Simulation summary

HSE06 hybrid DFT gives BaAs₂Se₄ [P2₁/c] a calculated least direct gap of 1.78 eV and a calculated band gap with spin-orbit coupling of 1.56 eV.
HSE06 hybrid DFT gives defect chalcopyrite mercury gallium telluride a calculated least direct gap of 1.53 eV and a calculated band gap with spin-orbit coupling of 1.22 eV.
HSE06 hybrid DFT gives ScInSe₃ [Cmc2₁] a calculated least direct gap of 2.17 eV.
HSE06+D3 gives Mg₂Te₃O₈ [C2/c] a calculated least direct gap of 4.91 eV, a calculated band gap with spin-orbit coupling of 4.71 eV, a density of 5.12 g/cm³ and an energy above competing phases of -16 meV/atom.
HSE06 hybrid DFT gives Bi₁₄PdBr₁₆ [P-1] a calculated least direct gap of 1.55 eV and a calculated band gap with spin-orbit coupling of 1.13 eV.
HSE06 hybrid DFT predicts that SrSi₆N₈ [Imm2] has a calculated least direct gap of 4.86 eV and a calculated band gap with spin-orbit coupling of 4.45 eV. When it is measured, the band gap is 3.6 eV (powder, diffuse reflectance edge).
HSE06 hybrid DFT predicts that NaMgBO₃ [C2/c] has a calculated least direct gap of 5.54 eV, a density of 2.94 g/cm³ and an energy above competing phases of 3 meV/atom.
HSE06 hybrid DFT gives lithium lead triiodide (LiPbI₃) [P2₁/m] a calculated least direct gap of 3.42 eV and a calculated band gap with spin-orbit coupling of 2.52 eV.
HSE06 hybrid DFT gives Mg₂Al₂Se₃S₂ [P-3m1] a calculated least direct gap of 2.39 eV and a calculated band gap with spin-orbit coupling of 2.25 eV.
HSE06 hybrid DFT predicts that barium iodate (Ba(IO₃)₂) [C2/c] has a calculated least direct gap of 5.18 eV, a calculated band gap with spin-orbit coupling of 5.06 eV, a density of 4.70 g/cm³ and an energy above competing phases of -151 meV/atom. When Ba(IO3)2 (C2/c) is measured, the density is 5.23 g/cm³ (293 K).
HSE06 hybrid DFT predicts that Cu₂MoO₄ [Fddd] has a calculated least direct gap of 2.55 eV and a calculated band gap with spin-orbit coupling of 2.53 eV.
HSE06 hybrid DFT gives Sm₃BiO₆ [R-3] (remark: 4f levels left out) a calculated least direct gap of 3.86 eV and a calculated band gap with spin-orbit coupling of 3.50 eV.
HSE06 hybrid DFT gives brownmillerite Sr₂In₂O₅ [Ima2] a calculated least direct gap of 2.36 eV, a density of 5.75 g/cm³ and an energy above competing phases of 28 meV/atom.
HSE06 hybrid DFT gives GeSb2Se4 [R3m] a calculated least direct gap of 0.32 eV and a calculated band gap with spin-orbit coupling of 0.11 eV.
HSE06 hybrid DFT predicts that Al₈Te₁₂S₃ [C2/c] has a calculated least direct gap of 1.04 eV and a calculated band gap with spin-orbit coupling of 0.99 eV.
r2SCANh predicts that CaCu2V2O8 [P21/c] has a calculated least direct gap of 2.77 eV, a density of 3.92 g/cm³ and an energy above competing phases of 13 meV/atom.
HSE06 hybrid DFT predicts that KZn₄P₃ [R-3m] has a calculated least direct gap of 1.42 eV.
HSE06 hybrid DFT gives Sr₂CaF₆ [Immm] a calculated least direct gap of 9.16 eV.
HSE06 hybrid DFT predicts that PoO2 [Fm-3m] has a calculated least direct gap of 4.31 eV, a calculated band gap with spin-orbit coupling of 1.87 eV, a density of 10.03 g/cm³ and an energy above competing phases of 102 meV/atom. Experiment gives it a density of 8.9 g/cm³ (cubic, 298 K).
HSE06 hybrid DFT gives BiSeS₅ [P1] a calculated least direct gap of 2.02 eV and a calculated band gap with spin-orbit coupling of 1.75 eV.
r2SCAN+D4 predicts that aluminium arsenite (AlAsO₃) [R-3] has a calculated least direct gap of 4.82 eV.
HSE06 hybrid DFT predicts that double perovskite Sr₂InOsO₆ has a calculated least direct gap of 2.54 eV.
r2SCAN+U predicts that Li5Fe3Ti2O10 [P1] has a calculated least direct gap of 1.37 eV.
HSE06 hybrid DFT predicts that ZrGe2O6 [P-31m] has a calculated least direct gap of 5.50 eV and a calculated band gap with spin-orbit coupling of 5.32 eV.
HSE06 hybrid DFT gives TiSn2O6 [P42/mnm] a calculated least direct gap of 3.58 eV, a calculated band gap with spin-orbit coupling of 3.58 eV, a density of 6.15 g/cm³ and an energy above competing phases of 39 meV/atom.
HSE06+D3 gives wurtzite cadmium monosulfide [P6₃mc] a calculated least direct gap of 2.28 eV, a calculated band gap with spin-orbit coupling of 2.26 eV, a density of 4.89 g/cm³ and an energy above competing phases of -379 meV/atom. As measured, it has a band gap of 2.58 eV (at 1.3 K), a band gap of 2.4 eV (bulk) and a density of 4.82 g/cm³ (300 K).
HSE06 hybrid DFT predicts that Cu₂ZnSiTe₃S [Cm] has a calculated least direct gap of 1.31 eV, a density of 5.38 g/cm³ and an energy above competing phases of 34 meV/atom.
rev-vdW-DF2 gives RbSnF₃ [R-3] a calculated least direct gap of 4.10 eV.
HSE06 hybrid DFT gives TaNbO₄ [I4₁] a calculated least direct gap of 1.44 eV and a calculated band gap with spin-orbit coupling of 1.27 eV.
HSE06 hybrid DFT gives AgCuCdSiSe4 [I-4] a calculated least direct gap of 1.41 eV and a calculated band gap with spin-orbit coupling of 1.34 eV.
HSE06 hybrid DFT predicts that Sr3ZnTa2O9 [P-3m1] has a calculated least direct gap of 5.25 eV, a density of 7.13 g/cm³ and an energy above competing phases of -1 meV/atom.
HSE06 hybrid DFT gives CsGaSe₃ [P2₁/c] a calculated least direct gap of 2.80 eV and a calculated band gap with spin-orbit coupling of 2.72 eV. Measurements on CsGaSe3 (P21/c) find a band gap of 2.17 eV (monoclinic, one-dimensional chains with diselenide units, powder, UV/vis diffuse reflectance) and an optical gap of 2.17 eV (at an unstated temperature, by diffuse reflectance, on a powder).